formula & space group & case & functional & remark & result & experimental value \\
\hline
AgBr3 & R-3m & - & PBEsol0 & - & average volume per atom 30 Å³ per atom & - \\
CH7N7O4 & Pc & - & rVV10 & doubtful: the cell isn't fully relaxed & conduction-band effective mass 5.91 m0 & - \\
CuAg3S2 & I41/a & - & GGA-PBEsol & - & calculated energy band gap 1.0 eV & CuAg3S2 (tetragonal, I41/amd): band gap 1.05 eV (298 K, direct, approximate value) \\
ordered Ba0.5Sr0.5Cl2 & P4/mmm & - & PET-MAD-S 1.6 (machine-learned potential) & - & bulk modulus K 35 GPa & - \\
orthorhombic calcium zirconium trioxide & Pnma & +1.6% equibiaxial strain in (010) & GGA-PBEsol & - & average volume per atom 13 Å³ per atom & unstrained CaZrO3 (Pnma): volume 12.87 Å³/atom (diffraction) \\
Ti3MoZn2 & Cmmm & - & r²SCAN & - & electronic DOS in a window of about ±0.2 eV centered on the Fermi energy 0.907 states/eV per atom; G_Hill 49.05 GPa; E_Hill 131.3 GPa; νH 0.338; isotropic aggregate VP 5.501 km/s; vt (polycrystal) 2.722 km/s & - \\
cubic bismuth tin oxide & - & -2% uniaxial strain parallel to [110] & HSE & - & onset of the high-absorption region (α ≥ 10/μm) 4.745 eV; reflectivity at 589 nm 15.26 %; 589 nm refractive index 2.282; extinction coefficient k at 589 nm 0.000; 193 nm refractive index 2.751; extinction coefficient k at 193 nm 1.397 & - \\
ordered HfSe1.75Te0.25 & P3m1 & -3% equibiaxial strain in (0001) & HSE06+D3(BJ) & - & electronic DOS in a window of about ±0.4 eV centered on the Fermi energy 0.129 states/eV per atom & - \\
Be2Ag4SiGeSe8 & Amm2 & - & HSE & - & calculated energy band gap 1.1 eV & - \\
Ga4Zn3Sr2Si & P-4m2 & -0.8% equibiaxial strain in (001) & r²SCAN & - & strain perpendicular to the (001) plane 0.633 % & - \\
C7H4Cl2Se & P21/m & - & rVV10 & - & bulk modulus K 14 GPa & - \\
Pd7Al & I4/mmm & - & r²SCAN & - & average volume per atom 15 Å³ per atom & - \\
Sn4CdS5 & I4/mmm & - & LDA & doubtful: it includes the strain energy of another functional's geometry & E_form -0.6 eV per atom & - \\
Zn3FeO4 & Amm2 & parallel spin configuration & GGA-PBEsol & - & electronic DOS in a window of about ±0.4 eV centered on the Fermi energy 0.363 states/eV per atom; electron spin polarization in an energy window around EF -90.89 %; maximum local spin moment 3.557 Bohr magnetons & - \\
Mg2Sn2P3As & C2 & - & SCAN0 & - & calculated minimum vertical band gap 2.824 eV & - \\
GaSb2Se & C2/m & - & LDA & doubtful: it includes the strain energy of another functional's geometry & E_form -0.1 eV per atom & - \\
manganic fluoride & C2/c & +−+− spin arrangement & GGA-PBEsol & - & magnetization M 0.0 μ_B/atom & - \\
Sn2GeTe3 & Immm & - & SOGGA & - & E_form -0.2 eV per atom & - \\
Co2Nb & P63/mmc & - & MS0 & - & magnetization M 0.9 μ_B/atom & - \\
CuCoAs & P4/nmm & - & GGA-PBEsol & - & magnetization M 0.0 μ_B/atom & - \\
InCo2Mn & Fm-3m & - & r²SCAN & - & E_form 0.0 eV per atom & - \\
trilead tetraoxide & Pbam & - & optB88-vdW & - & direction-averaged hole mass mh (harmonic mean) 0.750 m0 & - \\
KNaMnH6 & P4/nmm & - & r²SCAN & doubtful: it includes the strain energy of another functional's geometry & ΔE vs. F-43m order -8.014 meV per atom & - \\
WSn2S6 & R-3 & - & MS-B86bl & - & calculated energy band gap 0.0 eV & - \\